{"compound": "tetragonal PtPd9Ag2", "space_group": "P4/mmm, tetragonal", "system": "magnesium at the silver position, 1-in-4 replacement", "method": "r2SCAN", "cell length a [Å]": 3.913, "lattice parameter c [Å]": 11.94, "average distance from the dopant site to its 12 nearest neighbors [Å]": 2.776, "relative variation of the volume per atom [%]": -0.331}
{"compound": "rhombohedral Y4PdAg2Ga", "space_group": "R-3m, rhombohedral", "system": "indium at the gallium position, 1-in-4 replacement", "method": "r2SCAN", "cell length a [Å]": 5.078, "lattice parameter c [Å]": 24.89, "average distance from the dopant site to its 14 nearest neighbors [Å]": 3.334, "relative variation of the volume per atom [%]": 1.015}
{"compound": "B-vanadium pentoxide", "space_group": "C2/c, monoclinic", "system": "hafnium at the vanadium position, 12.5% Hf doping", "method": "r2SCAN", "cell length a [Å]": 12.17, "b-axis lattice constant [Å]": 4.675, "lattice parameter c [Å]": 5.414, "average distance from the dopant site to its 3 nearest neighbors [Å]": 2.010, "relative variation of the volume per atom [%]": 4.916}
{"compound": "In3Ga2AlAs6", "space_group": "Pm", "method": "r2SCAN", "cell length a [Å]": 7.211, "b-axis lattice constant [Å]": 4.162, "lattice parameter c [Å]": 10.22}
{"compound": "monoclinic Bi2Se3O10", "space_group": "C2/c, monoclinic", "system": "magnesium at the bismuth position, 1-in-4 replacement", "method": "HSE06", "cell length a [Å]": 15.83, "b-axis lattice constant [Å]": 7.876, "lattice parameter c [Å]": 8.068, "average distance from the dopant site to its 7 nearest neighbors [Å]": 2.391, "relative variation of the volume per atom [%]": -0.654}
{"compound": "alpha-MoB2", "space_group": "P6/mmm", "system": "Pd substituting for Mo, 12.5% Pd", "method": "r2SCAN", "cell length a [Å]": 3.069, "lattice parameter c [Å]": 3.285, "average distance from the dopant site to its 12 nearest neighbors [Å]": 2.472, "relative variation of the volume per atom [%]": 2.242}
{"compound": "Si7GeSn6", "space_group": "Imm2", "system": "Mg substituting for Sn (site 6 of 6), 1 in 12", "method": "r2SCAN", "cell length a [Å]": 4.129, "b-axis lattice constant [Å]": 4.188, "lattice parameter c [Å]": 42.54, "average distance from the dopant site to its 4 nearest neighbors [Å]": 2.615, "relative variation of the volume per atom [%]": 0.121}
{"compound": "tetragonal Zr2PdCu3In2", "space_group": "P-4m2, tetragonal", "system": "silver at the indium position, 1-in-8 replacement", "method": "r2SCAN", "cell length a [Å]": 4.539, "lattice parameter c [Å]": 6.444, "average distance from the dopant site to its 14 nearest neighbors [Å]": 2.949, "relative variation of the volume per atom [%]": -0.655}
{"compound": "antiperovskite Sc3InN", "system": "tin at the indium position, 1-in-7 replacement", "method": "r2SCAN", "cell length a [Å]": 4.453, "average distance from the dopant site to its 12 nearest neighbors [Å]": 3.152, "relative variation of the volume per atom [%]": -0.120}
{"compound": "trigonal HfVS4", "space_group": "P-3m1, trigonal", "system": "bismuth at the hafnium position, 1-in-6 replacement", "method": "r2SCAN+D3(BJ)", "cell length a [Å]": 3.506, "lattice parameter c [Å]": 22.75, "average distance from the dopant site to its 6 nearest neighbors [Å]": 2.681, "relative variation of the volume per atom [%]": 1.763}
{"compound": "tetragonal InAl2As2Sb", "space_group": "I-4m2, tetragonal", "method": "r2SCAN", "cell length a [Å]": 4.225, "lattice parameter c [Å]": 18.00}
{"compound": "cubic MgHfNiCu", "space_group": "F-43m, cubic", "system": "manganese at the copper position, 1-in-8 replacement", "method": "r2SCAN", "cell length a [Å]": 6.218, "average distance from the dopant site to its 8 nearest neighbors [Å]": 2.656, "relative variation of the volume per atom [%]": -0.448}
{"compound": "tetragonal Ba2YFe3O8", "space_group": "P4/mmm, tetragonal", "method": "r2SCAN", "remark": "not the ground state", "cell length a [Å]": 3.908, "lattice parameter c [Å]": 11.94, "measured": "a = 3.917, c = 11.825 Å (295 K, neutron powder diffraction)"}
{"compound": "monoclinic SnGe5Te6", "space_group": "Pm, monoclinic", "method": "r2SCAN", "cell length a [Å]": 4.464, "b-axis lattice constant [Å]": 12.71, "lattice parameter c [Å]": 6.174}
{"compound": "Au4AgCu2Sn5", "space_group": "P3m1", "system": "Zn substituting for Au (site 2 of 4), 1 in 12", "method": "r2SCAN", "cell length a [Å]": 4.255, "lattice parameter c [Å]": 16.05, "average distance from the dopant site to its 8 nearest neighbors [Å]": 2.823, "relative variation of the volume per atom [%]": -0.316}
{"compound": "CeMnSi", "space_group": "P4/nmm", "system": "Ge substituting for Si, 1 in 8", "method": "r2SCAN", "cell length a [Å]": 4.161, "lattice parameter c [Å]": 6.433, "average distance from the dopant site to its 4 nearest neighbors [Å]": 2.442, "relative variation of the volume per atom [%]": 0.488}
{"compound": "rhombohedral ordered W0.5Mo0.5Se2", "space_group": "R3m, rhombohedral", "system": "arsenic at the selenium position (site 4 of 4), 1-in-16 replacement", "method": "r2SCAN+rVV10", "cell length a [Å]": 3.318, "lattice parameter c [Å]": 38.54, "average distance from the dopant site to its 3 nearest neighbors [Å]": 2.516, "relative variation of the volume per atom [%]": -1.297}
{"compound": "rhombohedral ordered Sn0.8Ge0.2Te", "space_group": "R-3m, rhombohedral", "method": "PBEsol", "cell length a [Å]": 4.387, "lattice parameter c [Å]": 53.92, "ρ [g/cm^3]": 6.572, "mean NN distance [Å]": 3.092, "shortest interatomic distance [Å]": 2.995}
{"compound": "Ni2InSn3", "space_group": "P42/mcm", "method": "r2SCAN", "cell length a [Å]": 6.187, "lattice parameter c [Å]": 6.208, "ρ [g/cm^3]": 8.223, "mean NN distance [Å]": 2.672, "mean nearest-neighbour (NN) distance of tin for a coordination number of 4 [Å]": 2.672}
{"compound": "monoclinic BaAgSbSe3", "space_group": "P21/m, monoclinic", "system": "lead at the antimony position, 1-in-4 replacement", "method": "r2SCAN", "cell length a [Å]": 8.849, "b-axis lattice constant [Å]": 4.288, "lattice parameter c [Å]": 9.584, "average distance from the dopant site to its 6 nearest neighbors [Å]": 3.054, "relative variation of the volume per atom [%]": 3.487}
{"compound": "A15 Ti3Pt", "system": "iron at the titanium position, 1-in-24 replacement", "method": "PBEsol", "cell length a [Å]": 4.961, "average distance from the dopant site to its 14 nearest neighbors [Å]": 2.846, "relative variation of the volume per atom [%]": -1.265}
{"compound": "kawazulite (Bi2Te2Se)", "system": "germanium at the tellurium position, 1-in-14 replacement", "method": "r2SCAN+D3(BJ)", "cell length a [Å]": 4.294, "lattice parameter c [Å]": 30.44, "average distance from the dopant site to its 3 nearest neighbors [Å]": 2.823, "relative variation of the volume per atom [%]": -2.207}
{"compound": "monoclinic Sn2Si5", "space_group": "C2/m, monoclinic", "system": "bismuth at the silicon position (site 2 of 5), 1-in-30 replacement", "method": "r2SCAN", "cell length a [Å]": 7.123, "b-axis lattice constant [Å]": 4.111, "lattice parameter c [Å]": 23.55, "average distance from the dopant site to its 4 nearest neighbors [Å]": 2.801, "relative variation of the volume per atom [%]": 1.944}
{"compound": "trigonal Hf3Co2Cu3", "space_group": "P31m, trigonal", "method": "r2SCAN", "cell length a [Å]": 6.637, "lattice parameter c [Å]": 3.188}